Simulation summary

Crystal & Space group & Method & Result & measured \\
\hline
Cs2BeO2 & P21/c & r2SCAN meta-GGA & energy separation to the next conduction band at the CBM 1.06 eV; closest approach in energy of the top valence band to the next lower band around the VBM 0.00 eV; hole effective mass in the lightest direction 3.76 m_0; maximum eigenvalue of the hole effective-mass tensor 21.39 m_0; magnitude of the exchange splitting of the valence band edge 0.00 eV; energy separation between the highest and second-highest valence bands at the VBM k-point 0.02 eV & - \\
chalcopyrite silver gallium telluride & - & r2SCAN meta-GGA & energy separation to the next conduction band at the CBM 1.49 eV; closest approach in energy of the top valence band to the next lower band around the VBM 0.10 eV; hole effective mass in the lightest direction 0.27 m_0; maximum eigenvalue of the hole effective-mass tensor 0.54 m_0; magnitude of the exchange splitting of the valence band edge 0.00 eV; energy separation between the highest and second-highest valence bands at the VBM k-point 0.17 eV & - \\
Ga4GeSb2Se & I-4 & r2SCAN meta-GGA & energy separation to the next conduction band at the CBM 1.15 eV; closest approach in energy of the top valence band to the next lower band around the VBM 0.00 eV; hole effective mass in the lightest direction 0.33 m_0; maximum eigenvalue of the hole effective-mass tensor 0.43 m_0; magnitude of the exchange splitting of the valence band edge 0.00 eV; energy separation between the highest and second-highest valence bands at the VBM k-point 0.00 eV & - \\
YMo2SbO9 & C2/c & r2SCAN+rVV10 & energy separation to the next conduction band at the CBM 0.24 eV; closest approach in energy of the top valence band to the next lower band around the VBM 0.00 eV; hole effective mass in the lightest direction 8.04 m_0; maximum eigenvalue of the hole effective-mass tensor 35.32 m_0; magnitude of the exchange splitting of the valence band edge 0.00 eV; energy separation between the highest and second-highest valence bands at the VBM k-point 0.05 eV & - \\
TlGaTe2 (thallium gallium telluride) & I4/mcm & r2SCAN meta-GGA & energy separation to the next conduction band at the CBM 1.02 eV; closest approach in energy of the top valence band to the next lower band around the VBM 0.31 eV; hole effective mass in the lightest direction 0.41 m_0; maximum eigenvalue of the hole effective-mass tensor 4.14 m_0; magnitude of the exchange splitting of the valence band edge 0.00 eV; energy separation between the highest and second-highest valence bands at the VBM k-point 0.34 eV & hole mass = 0.73 m_e (Hall effect analysis) \\
InAl2N3 & Cmc21 & r2SCAN meta-GGA & energy separation to the next conduction band at the CBM 2.37 eV; closest approach in energy of the top valence band to the next lower band around the VBM 0.00 eV; hole effective mass in the lightest direction 0.86 m_0; maximum eigenvalue of the hole effective-mass tensor 2.93 m_0; magnitude of the exchange splitting of the valence band edge 0.00 eV; energy separation between the highest and second-highest valence bands at the VBM k-point 0.06 eV & - \\
CaAs2O6 & P-31m & r2SCAN meta-GGA & energy separation to the next conduction band at the CBM 1.74 eV; closest approach in energy of the top valence band to the next lower band around the VBM 0.01 eV; hole effective mass in the lightest direction 3.76 m_0; maximum eigenvalue of the hole effective-mass tensor 8.31 m_0; magnitude of the exchange splitting of the valence band edge 0.00 eV; energy separation between the highest and second-highest valence bands at the VBM k-point 0.21 eV & - \\
ScIn3O6 & R3 & r2SCAN+rVV10 & energy separation to the next conduction band at the CBM 2.88 eV; closest approach in energy of the top valence band to the next lower band around the VBM 0.00 eV; hole effective mass in the lightest direction 2.79 m_0; maximum eigenvalue of the hole effective-mass tensor 4.26 m_0; magnitude of the exchange splitting of the valence band edge 0.00 eV; energy separation between the highest and second-highest valence bands at the VBM k-point 0.24 eV & - \\
Mg2GeSiN4 & Pmn21 & r2SCAN meta-GGA & energy separation to the next conduction band at the CBM 1.79 eV; closest approach in energy of the top valence band to the next lower band around the VBM 0.15 eV; hole effective mass in the lightest direction 0.62 m_0; magnitude of the exchange splitting of the valence band edge 0.00 eV; energy separation between the highest and second-highest valence bands at the VBM k-point 0.23 eV & - \\
ScAl3N4 & Cm & r2SCAN meta-GGA & energy separation to the next conduction band at the CBM 0.77 eV; closest approach in energy of the top valence band to the next lower band around the VBM 0.08 eV; hole effective mass in the lightest direction 1.88 m_0; maximum eigenvalue of the hole effective-mass tensor 23.42 m_0; magnitude of the exchange splitting of the valence band edge 0.00 eV; energy separation between the highest and second-highest valence bands at the VBM k-point 0.29 eV & - \\
SrGa2As2 & P2/m & r2SCAN meta-GGA & energy separation to the next conduction band at the CBM 0.24 eV; closest approach in energy of the top valence band to the next lower band around the VBM 0.38 eV; hole effective mass in the lightest direction 0.18 m_0; maximum eigenvalue of the hole effective-mass tensor 1.82 m_0; magnitude of the exchange splitting of the valence band edge 0.00 eV; energy separation between the highest and second-highest valence bands at the VBM k-point 0.58 eV & - \\
16H polytype of cadmium iodide & P63mc & r2SCAN+rVV10 & energy separation to the next conduction band at the CBM 0.04 eV; closest approach in energy of the top valence band to the next lower band around the VBM 0.00 eV; hole effective mass in the lightest direction 1.16 m_0; maximum eigenvalue of the hole effective-mass tensor 2.70 m_0; magnitude of the exchange splitting of the valence band edge 0.00 eV; energy separation between the highest and second-highest valence bands at the VBM k-point 0.02 eV & - \\
BaCdS2 & Pnma & r2SCAN meta-GGA & energy separation to the next conduction band at the CBM 0.40 eV; closest approach in energy of the top valence band to the next lower band around the VBM 0.00 eV; hole effective mass in the lightest direction 0.41 m_0; maximum eigenvalue of the hole effective-mass tensor 17.87 m_0; magnitude of the exchange splitting of the valence band edge 0.00 eV; energy separation between the highest and second-highest valence bands at the VBM k-point 0.04 eV & - \\